DFT results

Formula & Space group & System & Functional & Remark & Result & experiment \\
\hline
ZnGaAlTe4 & I-4 & - & DFT (r2SCAN) & - & calculated E$_{gap}$ 1.46 eV & - \\
Sc6Te2Se & C2/m & - & DFT (r2SCAN) & - & ħω_p (r²SCAN) 2.16 eV; line resistivity at 8 nm linewidth and 300 K (square cross-section, r2SCAN) 78.1 uOhm cm; Ziman resistivity ρ$_e$-ph at T = 77 K 13.68 uOhm cm; Drude momentum relaxation time at T = 300 K calculated with r²SCAN 12.7 fs; r2SCAN phonon-limited TCR at 300 K 0.359 % per K; ρ$_{max}$/ρ$_{min}$ over crystal directions in r2SCAN 2.47 & - \\
Cd$_2$CuGaTe$_4$ & I$\bar{4}$2m, No. 121 & - & HSE06 with independent particles, at long wavelengths & - & Δn(ω→0) (IPA on HSE06 bands) 0.004; independent-particle refractive index n(λ → ∞) from the HSE06 band structure 2.79 & - \\
CaHg$_2$SSe$_2$ & Cmc2$_1$, No. 36 & - & DFT (r2SCAN) & - & clamped-ion permittivity ε$_∞$ computed with the r2SCAN functional 8.33 & - \\
Sc4TiN5 & I4/m & - & anisotropic Eliashberg theory in r2SCAN & - & superconducting transition temperature from anisotropic Eliashberg theory in r2SCAN, including any correction for spin-orbit coupling 0.3 K & - \\
TaWB & Cmcm & (151) surface & DFT (r2SCAN) & - & WF 4.00 eV & - \\
FeO$_3$Ti & P$\bar{1}$, No. 2 & temperature: 300, grain: 50 & Boltzmann equation in PET-OMat, on a structure that the potential relaxed and DFT didn't & without scattering by spins & BTE-calculated LTC along the b axis at 300 K using a machine-learning force field (MLFF) 5.36 W/m-K; c-axis lattice thermal conductivity at 300 K from the Boltzmann transport equation with a machine-learned potential 5.46 W/m-K; orientationally averaged lattice thermal conductivity κ$_{lat}$ with grain-boundary scattering (d = 50 nm, T = 300 K, ML potential, BTE) 3.92 W/m-K & FeO3Ti (R-3): thermal conductivity = 2.51 W/(m K) (polycrystal, 308 K, steady state on machined disks) \\
Gd3In5O12 & Ia-3d & - & DFT (r2SCAN) & - & cell volume per atom 14.0 Å³ per atom & - \\
MgMn$_3$NiO$_8$ & Pmn2$_1$, No. 31 & - & r2SCAN+U & - & modulus of elasticity in shear 72 GPa; Young's modulus (Y) 188 GPa & - \\
BaGeO$_9$Si$_3$ & P$\bar{6}$c2, No. 188 & - & hybrid DFT (HSE06) & - & calculated E$_{gap}$ 6.00 eV & - \\
ordered In$_{0.5}$Al$_{0.5}$N & Pna2$_1$, No. 33 & - & DFT (r2SCAN) & - & formation energy -0.86 eV atom⁻¹ & - \\
HfSb & Cmcm & - & DFT (r2SCAN) & - & crystallographic density D$_x$ 10.87 g/cm³; signed distance to the hull of all other phases (positive above) -95 meV/atom; cohesive energy of the solid 5.08 eV atom⁻¹; N(E$_F$) 0.57 per eV per atom & - \\